Calculated properties

Q: What does r²SCAN give for VMnCoGa (P-43m)?
A: The bulk modulus B is 98 GPa.

Q: What does r2SCANh give for CaCrF5 (C2/c)?
A: The maximum atomic magnetic moment μ$_{max}$ is 2.38 μ_B, the magnetization is 0.00 T and the E(lowest non-FM order) − E(FM) is -3 meV per magnetic atom.

Task: estimate the r²SCAN result for Co$_2$Sc$_2$O$_3$Se$_2$(001) surface (No. 71).
Answer: surface energy 0.71 J/m^2

Q: What does r²SCAN give for Ni$_{12}$Pt$_3$Al (No. 123)?
A: The bulk modulus B is 214 GPa.

Q: What does r2SCAN+rVV10 give for Ba$_2$IrO$_5$ (No. 62)?
A: The maximum atomic magnetic moment μ$_{max}$ is 1.01 μ_B, the magnetization is 0.00 T and the E(lowest non-FM order) − E(FM) is -66 meV per magnetic atom.

Task: estimate the r²SCAN result for Ti$_3$WN$_4$ (No. 221).
Answer: modulus of rigidity (G) 172 GPa and Young modulus 438 GPa

Q: What does r²SCAN give for wurtz-stannite Li$_2$CdSiS$_4$?
A: The atomic volume is 20.7 Å³/atom.

Q: What does r²SCAN give for Ag$_6$CdF$_{12}$ (No. 148)?
A: The atomic volume is 14.9 Å³/atom.

Task: estimate the r²SCAN result for KSbTeO$_6$ (No. 163).
Answer: net magnetic moment μ 0.00 μ_B/atom

Q: What does r²SCAN give for GeO (germanium(II) oxide) (No. 19)?
A: The net magnetic moment μ is 0.00 μ_B/atom.

Q: What does r²SCAN give for CaCu$_3$Ni$_4$O$_{12}$ (No. 204)?
A: The modulus of rigidity (G) is 103 GPa and the Young modulus is 267 GPa.

Q: What does r²SCAN give for the (10-14) surface of Dy3Ir7B2 (R-3m)?
A: The surface energy is 1.99 J/m^2.

Q: What does HSE give for Bi$_2$Sn$_3$Se$_6$ (No. 62)?
A: The computed smallest direct band-gap energy E$_g$,dir is 0.55 eV.

Q: What does r²SCAN give for FePd6Bi (Fm-3m)?
A: The formation energy per atom is -0.16 eV atom⁻¹.

Task: estimate the r2SCAN+DMFT at 600 K result for KSbO3-type La$_3$Ir$_3$O$_{11}$ (double counting: following, kelvin: 600).
Answer: magnetic-ion contribution to the states at the poorer edge of the DMFT gap (0 if there is no gap or a wide band sets it) 0.00 %

Task: estimate the r²SCAN result for Ni$_4$GeB (No. 11).
Answer: atomic volume 10.3 Å³/atom

Q: What does r²SCAN give for TiPt$_6$Al (No. 225)?
A: The modulus of rigidity (G) is 107 GPa and the Young modulus is 282 GPa.

Q: What does r²SCAN give for Ba$_3$Hf$_2$O$_7$ (No. 139)?
A: The atomic volume is 15.8 Å³/atom.

Task: estimate the r2SCAN+rVV10 result for Na$_2$CaI$_4$ (No. 65) (partner: Al(001)).
Answer: work of adhesion to Al(001) (r2SCAN+rVV10) 0.27 J/m^2, wetting ratio with the aluminum (001) surface calculated using r2SCAN with the rVV10 van der Waals correction 0.11 and Al(001) interface energy σ$_{int}$ from r2SCAN+rVV10 1.18 J/m^2

Task: estimate the r2SCAN+rVV10 result for HAsO$_3$ (metaarsenic acid) (No. 14).
Answer: atomic volume 11.6 Å³/atom

Task: estimate the r2SCAN+rVV10 result for GeI$_3$(010) surface (No. 62).
Answer: VBM depth below vacuum 6.47 eV

Q: What does GW (G0W0 from HSE06) give for anti-K2NiF4-type Sr$_4$P$_2$O?
A: The computed E$_{gap}$ is 2.57 eV.

Task: estimate the r²SCAN result for the (110) surface of Fe3NiSi (P213).
Answer: E$_{vac}$ − E$_F$ 4.58 eV

Task: estimate the the Wannier-Mott model (on r2SCAN's masses and permittivity) result for Zn$_3$BeS$_4$ (No. 160) (remark: by the Wannier-Mott model).
Answer: binding energy of the lowest-lying singlet exciton with one-shot GW energies 0.0728 eV

Task: estimate the r2SCAN+U result for Sr16Fe16O47 (I4/mmm).
Answer: atomic volume 11.6 Å³/atom

Q: What does r²SCAN give for Cu$_3$Mo$_2$O$_9$(110) surface (No. 2)?
A: The VBM depth below vacuum is 6.60 eV.

Q: What does r2SCAN+rVV10 give for Cd$_3$MnTe$_4$ (No. 25)?
A: The computed E$_{gap}$ is 1.58 eV.

Task: estimate the AFQMC on cohesion (against r2SCAN) result for ZnAl$_2$GeN$_4$ (No. 121).
Answer: AFQMC correction to the cohesive energy 0.04 eV atom⁻¹

Q: What does r²SCAN give for Mg$_5$SeS$_4$ (No. 166)?
A: The net magnetic moment μ is 0.00 μ_B/atom.

In experiments on SiS2 (Ibam), the formation enthalpy is -250.6 kJ/mol, or -0.8658 eV/atom (298 K).
Q: What does r²SCAN give for tetragonal silicon disulfide (No. 122)?
A: The formation energy per atom is -0.74 eV atom⁻¹.

In the lab, MgGeO3 (R-3) shows a linear thermal expansion coefficient of 7.77 10⁻⁶/K (333 K, X-ray powder diffraction).
Task: estimate the a learned potential, quasi-harmonic to first order, on a structure that the potential relaxed and DFT didn't result for ilmenite-type MgGeO3 (R-3).
Answer: axial thermal expansivity (1/c)(dc/dT) at 300 K from an ML potential 8.5 ppm/°C

Task: estimate the r²SCAN result for the (11-23) surface of Ti3ON (R3c).
Answer: surface energy 1.96 J/m^2